First-principles data

| Crystal | Symmetry | Theory | Shear modulus [GPa] | E-modulus [GPa] | Poisson coefficient | D_calc [g/cm3] | Bulk modulus [GPa] | Universal anisotropic index | expt. |
|---|---|---|---|---|---|---|---|---|---|
| Co2ZrSc | Fm-3m | DFT (r2SCAN) | 72.7 | 182 | 0.25 | 6.60 | 122 | 0.02 | - |
| RbCsSe3 | Cmc21 | r2SCAN+rVV10 | 9.1 | 23.2 | 0.27 | 4.33 | 16.7 | 0.21 | - |
| Au4Zr | Pnma | DFT (r2SCAN) | 43.1 | 119 | 0.37 | 16.2 | 156 | 0.71 | - |
| TbRhIn | P-62m | DFT (r2SCAN) | 32.3 | 88.0 | 0.36 | 9.87 | 107 | 0.41 | - |
| Mo3WZr2 | R-3m | DFT (r2SCAN) | 68.9 | 186 | 0.35 | 9.88 | 203 | 0.06 | - |
| SnIn2MgAs4 | I-42m | r2SCAN+rVV10 | 26.4 | 68.7 | 0.30 | 5.03 | 57.5 | 0.74 | - |
| C10H8Ag3ClN2O4S2 | C2/c | r2SCAN+rVV10 | 5.7 | 15.7 | 0.38 | 3.02 | 20.4 | 6.3 | - |
| RuScYSi2 | I-4m2 | DFT (r2SCAN) | 54.8 | 144 | 0.31 | 5.35 | 126 | 1.6 | - |
| CsBC3BrF9 | P213 | DFT (r2SCAN) | 3.9 | 10.2 | 0.30 | 3.00 | 8.4 | 0.12 | - |
| AgNi2Ba2 | Immm | DFT (r2SCAN) | 12.9 | 33.5 | 0.30 | 6.69 | 20.7 | 3.3 | - |
| TaCoIr2 | P4/mmm | DFT (r2SCAN) | 159 | 401 | 0.26 | 18.4 | 277 | 0.61 | - |
| FeP5O15 | P21/m | r2SCAN+U+rVV10 | 19.4 | 48.3 | 0.24 | 2.56 | 28.7 | 1.6 | - |
| MnWB | Pmma | DFT (r2SCAN) | 190 | 462 | 0.22 | 13 | 273 | 0.16 | - |
| Sc2Se3O12 | P21/c | DFT (r2SCAN) | 28.1 | 66.3 | 0.18 | 3.36 | 32.1 | 0.62 | density = 3.37 g/cm³ (monoclinic, X-ray density) |
| Au2Mg4Sr | P42/mnm | DFT (r2SCAN) | 24.1 | 62.8 | 0.31 | 6.01 | 53.2 | 0.94 | - |
| Ga2CuRh4Mn | P4/mmm | DFT (r2SCAN) | 86.1 | 227 | 0.32 | 10.4 | 207 | 0.84 | - |
| AlFe8Nb2Ta | P3m1 | DFT (r2SCAN) | 88.7 | 226 | 0.27 | 8.73 | 167 | 0.16 | - |
| YbMg2Sb2 | P-3m1 | r2SCAN+rVV10 | 31.2 | 76.7 | 0.23 | 5.62 | 46.7 | 0.17 | - |
| Y4P3Te | P63/mmc | DFT (r2SCAN) | 57.0 | 139 | 0.22 | 4.90 | 83.5 | 0.13 | - |
| Sn2In2Ba2As | C2/m | DFT (r2SCAN) | 14.4 | 37.0 | 0.29 | 5.88 | 28.1 | 2.6 | - |
| Nb2V3Ga | R-3m | DFT (r2SCAN) | 69.2 | 185 | 0.33 | 7.51 | 185 | 0.54 | - |
| Ag3SiP7 | P21/m | DFT (r2SCAN) | 39.9 | 103 | 0.29 | 4.58 | 79.8 | 1.2 | - |
| marcasite-type NaO2 | - | DFT (r2SCAN) | 12.1 | 32.7 | 0.35 | 2.31 | 33.6 | 4.1 | density = 2.25 g/cm³ (marcasite type (III), below -77 C) |
| AgPS2 | C2/c | DFT (r2SCAN) | 10.9 | 28.1 | 0.30 | 3.78 | 19.5 | 4.0 | - |
| SbP | C2/m | r2SCAN+rVV10 | 20.1 | 50.7 | 0.26 | 4.70 | 32.3 | 5.0 | - |
| ThCr2Si2-type BaCo2As2 | I4/mmm | DFT (r2SCAN) | 42.7 | 107 | 0.25 | 6.81 | 70.7 | 0.55 | - |
| Mn4WTa | P-3m1 | DFT (r2SCAN) | 114 | 263 | 0.15 | 11.7 | 126 | 0.08 | - |
| HfZr2Ga9 | P4/mmm | DFT (r2SCAN) | 36.1 | 97.1 | 0.35 | 8.04 | 105 | 0.08 | - |
| AuAgPd2Ba6 | R3 | DFT (r2SCAN) | 8.5 | 22.5 | 0.32 | 5.21 | 20.6 | 0.20 | - |
| ZrGeO4 | I41/amd | DFT (r2SCAN) | 89.2 | 235 | 0.32 | 5.35 | 210 | 1.1 | ZrGeO4 (I41/a): bulk modulus = 238 GPa (high-pressure angle-dispersive powder X-ray diffraction) |
| GaNb2Ti2C3 | P63/mmc | DFT (r2SCAN) | 142 | 346 | 0.21 | 6.47 | 201 | 0.08 | - |
| Mg14TiVO16 | Pmmm | r2SCAN+U | 129 | 307 | 0.19 | 3.80 | 168 | 0.04 | - |